Simulation summary

| formula | symmetry | case | method | volume [A^3/atom] | observed |
|---|---|---|---|---|---|
| matlockite-type BaFBr | - | - | PET-MAD-S 1.6 (machine-learned potential) | 25.5 | volume 25.20 Å³/atom (diffraction) |
| CoNiTa4 | P4/nmm | 2 + 2 superlattice | SevenNet-0 (machine-learned potential) | 17.3 | - |
| ScVSiGe | Pm, No. 6 | superlattice with a 1 + 1 repeat | WC | 15.8 | - |
| GaAlN2 | Pmn21 | - | PET-OMAD-S (machine-learned potential) | 10.9 | - |
| Ti2NiCu | P4/nmm, No. 129 | - | PBE | 14.0 | - |
| AlInB2N4 | P3m1 | 1 + 1 superlattice | RPBE | 9.6 | - |
| BaAs2 | P6/mmm, No. 191 | - | PBE | 28.8 | BaAs2 (Pc): volume 28.99 Å³/atom (diffraction) |
| HfVO4 | Cmmm, No. 65 | superlattice with a 1 + 1 repeat | PET-OMat-S (machine-learned potential) | 11.5 | - |
| A15 Mo3Ge | - | - | PET-OMat-S (machine-learned potential) | 15.2 | - |
| Mg3Zn3S2Se4 | Pmn21 | 2 + 2 superlattice | PET-OMat-S (machine-learned potential) | 24.0 | - |
| SrCaFe2O4 | P4/mmm, No. 123 | superlattice with a 1 + 1 repeat | PET-OMat-S (machine-learned potential) | 13.6 | - |
| 1T-titanium disulfide | - | - | r2SCAN+D3(BJ) | 19.0 | volume 18.96 Å³/atom (diffraction) |
| Fe2CoNiB4 | Pmc21, No. 26 | superlattice with a 2 + 2 repeat | PET-OMat-S (machine-learned potential) | 7.9 | - |
| In4P2SbAs | P-4m2, No. 115 | superlattice with a 2 + 2 repeat | PET-MAD-S 1.6+D3(BJ) (machine-learned potential) | 28.1 | - |
| cesium hexabromotungstate(IV) (Cs2WBr6) | Fm-3m, No. 225 | - | PBE | 37.6 | volume 34.34 Å³/atom (diffraction) |
| CaF2-type nickel disilicide | - | - | PBE | 13.6 | volume 13.17 Å³/atom (diffraction) |
| NiCuIn | P3m1, No. 156 | - | PW91 | 15.5 | - |
| ordered Zr0.5Ti0.5Si | P21/m, No. 11 | superlattice with a 2 + 2 repeat | PBEsol | 16.0 | - |
| Pd2AgSn | Fm-3m | - | PBE | 17.3 | - |
| VSiC2 | P63mc, No. 186 | - | PBE | 11.1 | - |
| SrGaSi | Pmna | 2 + 2 superlattice | PBE | 24.3 | - |
| Ga2AlInSb4 | Pmm2 | 2 + 2 superlattice | PBE | 31.7 | - |
| HfSiO4 | Cmmm | - | PBEsol | 10.1 | HfSiO4 (I41/amd): volume 10.73 Å³/atom (diffraction) |
| InGaAl2AsP2Sb | Pm | 3 + 3 superlattice | PBEsol | 24.2 | - |
| ordered NiSi0.25Ge0.75 | Pm, No. 6 | - | PBEsol | 12.8 | - |
| AlInGa2N2As2 | Pmm2 | 1 + 1 superlattice | PBEsol | 17.3 | - |
| InGaPAs | P-4m2, No. 115 | superlattice with a 2 + 2 repeat | r2SCAN+rVV10 | 23.9 | - |
| ordered AlP0.75As0.25 | Amm2, No. 38 | - | PBE | 21.5 | - |
| Ni2GeSi | Pmc21 | - | PBE | 13.0 | - |
| Pb2Sn2S2TeSe | Pm, No. 6 | superlattice with a 1 + 1 repeat | PBEsol | 27.2 | - |
| ScAlIn2N4 | P2/c, No. 13 | superlattice with a 2 + 2 repeat | PBE | 11.5 | - |
| H2Cd2O2BrCl | P3m1, No. 156 | superlattice with a 3 + 3 repeat | PBEsol | 15.4 | - |